Calculated properties

GFN1-xTB (tight binding) run on ZrSnPt3Se10 in P3m1, No. 156, +1.6% biaxial strain parallel to (0001) (remark: doubtful: it relaxed to a cell whose proportions differ from the given one's by over 8%) finished: volume per atom = 20.3 Å^3/atom
r2SCAN run on Zr2Li3Ga in Fmmm finished: volume per atom = 17.8 Å^3/atom
PBEsol+D3(BJ) run on rhombohedral Sb2Te3 in R-3m finished: volume per atom = 30.6 Å^3/atom; vs measured: volume = 31.24 Å³/atom (diffraction)
PBEsol run on Fe2Pt2Ni3 in Cmmm finished: unit-cell parameter a = 3.842 Å, unit-cell parameter b = 17.20 Å, cell parameter along the c axis = 2.592 Å, volumetric mass density = 13.15 g/cm3, mean nearest-neighbour (NN) spacing = 2.426 Å, distance from platinum to the closest atom in its first coordination shell = 2.524 Å
mTASK run on TaNb10 in C2/m, No. 12, 10 GPa finished: average DOS within approximately ±0.4 eV of the Fermi level = 1.213 states/eV per atom
MACE-MPA-0 (machine-learned potential) run on Cs2InH5 in P4/mmm, No. 123, uniaxial strain ∥ [110]: +1% finished: strain energy = 0.114 meV/atom, uniaxial stress (tension positive) = 0.163 GPa
r2SCAN run on MgSnP2O8 in C2/m, No. 12, -0.5% biaxial strain parallel to (010) finished: computed band-gap energy = 3.77 eV
SCAN run on RuNi2Cu5 in C2/m, No. 12 (remark: doubtful: it includes the strain energy of another functional's geometry) finished: E_form = 0.15 eV/atom